Simulation summary

Q: What does rev-vdW-DF2 give for GaInS3 in Cmc21, orthorhombic?
A: The volume per atom is 23 Å3/atom.

Q: What does PBEsol give for Co4IrNiRh2 in I4/mmm, tetragonal?
A: The volume per atom is 12 Å3/atom.

Task: estimate the PBEsol result for ordered Sn0.75Ge0.25Te0.125Se0.875 in I4/mmm, tetragonal.
Answer: volume per atom 26 Å3/atom

Q: What does PBEsol give for AlSb2Ti8 in C2/m, monoclinic?
A: The volume per atom is 17 Å3/atom.

Q: What does PET-OMAD-S (machine-learned potential) give for Mo2V in P21/m, monoclinic?
A: The volume per atom is 15 Å3/atom.

Task: estimate the PET-OMAD-S (machine-learned potential) result for stannite Cu2HgSiTe4 in I-42m, tetragonal.
Answer: volume per atom 28 Å3/atom

Task: estimate the LDA result for ilmenite-type CaO3Sn.
Answer: volume per atom 13 Å3/atom
In the lab, it shows a volume of 13.29 Å³/atom (diffraction).

Task: estimate the PBEsol result for Au2ZnAt4 in I-42m.
Answer: volume per atom 36 Å3/atom